CsGeB3O7 (Pna21), on the r2SCAN structure
functional: PBE0
calculated bandgap energy: 7.5 eV
measured: band gap = 5.76 eV

ilmenite sodium bismuthate, on the r2SCAN structure
functional: r2SCAN0
calculated bandgap energy: 3.6 eV
measured: band gap = 2.6 eV

1T-platinum disulfide (P-3m1), on the r2SCAN+rVV10 structure
functional: an optimally tuned hybrid with spin-orbit coupling
calculated bandgap energy: 1.2 eV
measured: band gap = 0.95 eV

hexagonal lanthanum bromide, on the r2SCAN+rVV10 structure
functional: HSE06
calculated bandgap energy: 4.6 eV
measured: band gap = 5.9 eV

K3Ta2AsS11 (Cc)
functional: PBE0
calculated bandgap energy: 3.5 eV
measured: optical gap = 2.21 eV (powder, electronic absorption spectroscopy)

GdFeO3 (Pnma)
functional: PBE+U
calculated bandgap energy: 2.1 eV
measured: band gap = 2.21 eV (powder, UV-vis absorption)

spinel CdIn2O4 (Fd-3m)
functional: r2SCANh
calculated bandgap energy: 2.4 eV

CdI2-type TiCl2 (P-3m1)
functional: B3LYP
remark: it relaxed far from the starting structure
calculated bandgap energy: 3.0 eV

K3Ta2AsSe11 (Cc), on the r2SCAN+rVV10 structure
functional: r2SCANh
calculated bandgap energy: 2.0 eV

Rb4Ge(P2Se6)2 (Pca21)
functional: r2SCAN0
calculated bandgap energy: 3.4 eV
measured: Rb4Ge(P2Se6)2 (orthorhombic): band gap = 2.0 eV

CsLaP4O12 (P21), on the r2SCAN structure
functional: B3LYP
calculated bandgap energy: 7.4 eV

Pb4(BO3)2(SO4) (P21/c), on the r2SCAN structure
functional: G0W0 from r2SCAN, plus r2SCAN's shift by spin-orbit coupling
calculated bandgap energy: 4.8 eV
measured: band gap = 4.03 eV (monoclinic)

hexagonal lanthanum oxide
functional: HSE06
calculated bandgap energy: 5.3 eV
measured: band gap = 5.7 eV

thallium(I) sulfide (R3), on the r2SCAN+rVV10 structure
functional: an optimally tuned hybrid with spin-orbit coupling
calculated bandgap energy: 1.2 eV
measured: band gap = 1.12 eV (anti-CdI2-type superstructure, optical absorption)

Zn2MoO4(TeO3) (P21), on the r2SCAN structure
functional: evGW0
calculated bandgap energy: 6.2 eV

boron suboxide (R-3m)
functional: optB86b-vdW
calculated bandgap energy: 2.0 eV

Ag5SbS4 (Cmc21), on the r2SCAN structure
functional: HSE06 with spin-orbit coupling
calculated bandgap energy: 1.5 eV
measured: band gap = 1.6 eV (stephanite)

NiWO4 (P2/c), on the r2SCAN+U structure
functional: HISS
calculated bandgap energy: 4.8 eV
measured: optical gap = 3.0 eV (from a Tauc plot that assumes an indirect gap, at room temperature, by optical absorption, on a platelet of compacted powder)

thallium tetrathiophosphate (Pnma), on the r2SCAN+rVV10 structure
functional: B3LYP
remark: it relaxed far from the starting structure
calculated bandgap energy: 3.1 eV
measured: band gap = 2.0 eV (from S K emission and absorption edges, error 0.2 eV, X-ray emission and absorption)

dithallium tritelluride (Cc)
functional: BLYP
remark: it relaxed far from the starting structure
calculated bandgap energy: 0.7 eV
measured: Tl2Te3 (C2/c): band gap = 0.68 eV

cotunnite-type SnCl2 (Pnma), on the r2SCAN+rVV10 structure
functional: an optimally tuned hybrid with spin-orbit coupling
calculated bandgap energy: 4.6 eV
measured: band gap = 3.9 eV (300 K, diffuse reflectance)

BGO (bismuth germanate), on the r2SCAN structure
functional: r2SCAN0
calculated bandgap energy: 6.0 eV
measured: band gap = 4.1 eV (eulytite, 298 K, approximate value)

skutterudite cobalt triantimonide, on the r2SCAN structure
functional: PBE0
calculated bandgap energy: 1.3 eV
measured: band gap = 0.23 eV (skutterudite)

SrIn2As2 (P63/mmc)
functional: vdW-DF-cx
calculated bandgap energy: 0.0 eV

perite PbBiO2Cl, on the r2SCAN structure
functional: DD-RSH-CAM with spin-orbit coupling
calculated bandgap energy: 3.5 eV
measured: optical gap = 2.45 eV (at an unstated temperature, by diffuse reflectance, on a powder)

chromium hexacarbonyl (Pnma)
functional: B3LYP
remark: it relaxed far from the starting structure
calculated bandgap energy: 5.3 eV

cubic magnesium silicide, on the r2SCAN structure
functional: HISS
calculated bandgap energy: 0.7 eV
measured: band gap = 0.77 eV (antifluorite, 0 K, indirect)

NaOsO3 (Pnma)
functional: r2SCAN+D3
calculated bandgap energy: 0.6 eV
measured: band gap = 0.1 eV (extrapolated to 0 K, by optical conductivity)

Fe3Al2Si4 (Cmcm)
functional: optB88-vdW
calculated bandgap energy: 0.0 eV

lithium hydride (Fm-3m), on the r2SCAN structure
functional: CAM-B3LYP
calculated bandgap energy: 7.3 eV

LiBa4Ga5Se12 (P-421c)
functional: B3LYP
calculated bandgap energy: 3.0 eV

rock salt cesium fluoride (Fm-3m), on the r2SCAN structure
functional: HISS
calculated bandgap energy: 8.2 eV
measured: band gap = 9.9 eV (rocksalt)